Calculated properties

DFT-LDA predicts that the (001) MoCo2B4 surface [Immm, #71] (18.5 Å thick film) has a workfunction of 5.4 eV.

DFT-LDA predicts that shandite Ni3Sn2S2 (remark: doubtful) has a mean density of states in a window of roughly ±0.4 eV centred on EF of 0.475 states/eV per atom.

WC predicts that the (110) LaPtGe surface [I41md, #109] (6.1 Å thick film) (remark: doubtful: it includes the strain energy of another functional's geometry) has a surface energy γ of 1.1 J/m^2.

DFT-LDA gives a neutral Cd-on-Zn antisite in Cd2ZnS3 [Cmc21] (24-atom cell, from the pure elements) (remark: doubtful: it includes the strain energy of another functional's geometry) a ΔEf of 0.0 eV.

DFT-LDA predicts that an As substitutional on S (As_S) (next to 6 Sn) in Pb2Sn2S3Se [R3m, #160] (1 out of 12) (remark: doubtful: it includes the strain energy of another functional's geometry) has a substitution energy E_sub of 1.0 eV.

DFT (PBEsol) predicts that a neutral missing O atom (V_O) (3-fold site) in YNbO4 (yttrium niobate) [P2/c, #13] (24-atom supercell) has a largest host-atom relaxation distance of 0.212 Å.

DFT (PBEsol) predicts that an As substitutional on S (As_S) (next to 2 Hg and 2 Mn) in MnHg2S3 [I-4m2, #119] (1 out of 12) has an a-axis lattice constant of 4.065 Å, a c of 16.88 Å, a mean distance between the dopant and its 4 nearest neighbours of 2.477 Å and a change in average atomic volume of -0.115 %.

r2SCAN+rVV10 predicts that Li2NbBiO6 [R3, #146] has a hole effective mass (harmonic mean over directions) of 2.059 m_e, a Voigt–Reuss–Hill shear modulus of 34.19 GPa, an aggregate Young's modulus Y (VRH) of 89.64 GPa, a highest Γ-point phonon frequency of the simulation cell of 731.7 1/cm, a Poisson's ratio (Voigt–Reuss–Hill average) of 0.311 and a polycrystalline longitudinal sound velocity of 4.601 km/s.

DFT (PBE) gives the (100) surface of Ta2O5 [Pmmn] (7.7 Å film) an IP of 6.4 eV.

r2SCAN meta-GGA predicts that a neutral Al vacancy in ThAl4C4 [I4/m] (27-atom cell) has a mean outward displacement of first-shell atoms from the defect site of 0.111 Å and a largest host-atom relaxation distance of 0.228 Å.

PET-OMat-S (machine-learned potential) gives the (110) surface of zinc-blende GaBi [F-43m] (9.0 Å film) a surface energy γ of 0.3 J/m^2.

SevenNet-l3i5+D3(BJ) (machine-learned potential) predicts that CdSnO2 [Cm, #8] has a heat of formation of -1.1 eV atom⁻¹.

TPSS gives Si7C [P3m1] (remark: doubtful: it includes the strain energy of another functional's geometry) a ΔH_mix from the P63/mmc end members C and Si of 208.9 meV atom⁻¹.

DFT (PBEsol) gives a neutral missing Ge atom (V_Ge) (site 3 of 5) in ordered Ge0.625Si0.375 [P3m1, #156] (32-atom supercell, Ge-rich conditions) a ΔEf of 2.2 eV.

DFT (PBEsol) predicts that a thin (110)-oriented layer of ScTaGaAl (slab thickness of about 7 Å, surface indexed in the ordered cell) has an a-axis lattice constant of 4.960 Å, a unit-cell parameter b of 5.845 Å, a mean nearest-neighbour (NN) spacing of 2.720 Å and a geometric thickness (center to center of the outermost atoms) of 5.145 Å.

PBEsol+D3(BJ) predicts that Cd substituting for Al (site 1 of 2) in AlF3 [Cmcm] (1 in 6) has a total spin magnetic moment of the cell of 1 Bohr magnetons and a maximum site-projected spin moment of 0.155 Bohr magnetons.

DFT (PBEsol) gives a Zn substitutional on Si (Zn_Si) (next to 6 Ni and 3 Pd) in PdNiSi [P31m, #157] (1 out of 9) a substitution energy E_sub of 2.0 eV.

DFT (PBE) gives the (010) ordered NiGe0.5Si0.5 surface [Pmn21, #31] (10.8 Å thick film) a workfunction of 4.7 eV.

revPBE predicts that MgO (magnesium oxide) [F-43m, #216] has a calculated VBM–CBM gap of 3.8 eV. Measurements on MgO (Fm-3m) find a band gap of 7.7 eV (direct, optical).

LAK predicts that ordered Sn0.25Ge0.75 [P1, #1] has a calculated energy of the lowest unoccupied state relative to the highest occupied state of 0.000 eV.

DFT (PBE) gives neutral Li on the Ti site (Li_Ti) in LiTiO2 [I41/amd, #141] (32-atom supercell, elemental reference states) a ΔEf of 0.1 eV.

optB88-vdW gives ZrNbN2 [P-6m2, #187] a mean density of states in a window of roughly ±0.2 eV centred on EF of 0.390 states/eV per atom and an average Fermi velocity of 4.157 10⁵ m/s.

PBE+D3(BJ) predicts that the (0001) surface of corundum-type In2O3 [R-3c] (12.3 Å film) has an IP of 6.1 eV. When In2O3 (Ia-3) is measured, the ionisation energy is 8.15 eV.

r2SCAN meta-GGA predicts that the (100) surface of ZrO2 [P42/nmc] (7.2 Å film) (remark: doubtful: the cells may differ in a second way, such as a distortion that only some of them made, so their differences needn't come from the stated change) has an IP of 6.2 eV.

DFT-LDA gives the (001) surface plane of AlTaO4 (aluminum tantalate) [P2/c, #13] (4.9 Å thick film) an IP of 7.1 eV.

PBEsol+D3(BJ) gives the (11-20) In3Al2P4As surface [R3m, #160] (4.0 Å thick film) (remark: doubtful: it includes the strain energy of another functional's geometry) a surface energy γ of 0.9 J/m^2.

HSE06@PBE predicts that ordered Mg0.25Zn0.75O [I-42m, #121] has a calculated maximum gap around the Fermi energy of 3.110 eV and a calculated energy of the lowest unoccupied state relative to the highest occupied state of 3.110 eV. Measurements on Mg0.25Zn0.75O (alloy, wurtzite, P63mc) find a band gap of 3.8 eV (film, 300 K, optical absorption).

SevenNet-l3i5 (machine-learned potential) gives SrMgC2O6 [Pmc21, #26] a heat of formation of -2.1 eV atom⁻¹.

MACE-MPA-0 (machine-learned potential) gives TaRu2Al [P4/mmm] (remark: without LO-TO splitting) a highest Γ-point phonon frequency of 352 1/cm.

DFT (PBE) gives the (001) Ru2Pt surface [Immm, #71] (8.2 Å thick film) a workfunction of 4.3 eV.

DFT (PBEsol) predicts that a thin (100)-oriented layer of W2MoSi6 (t_film ≈ 12 Å, surface ∥ parent {112}_tet, As replacing the outermost Si) has a workfunction of 4.5 eV.

DFT-LDA predicts that the (001) Li2MnCoAs2 surface [P-4m2, #115] (12.4 Å thick film) (remark: doubtful) has a workfunction of 3.2 eV.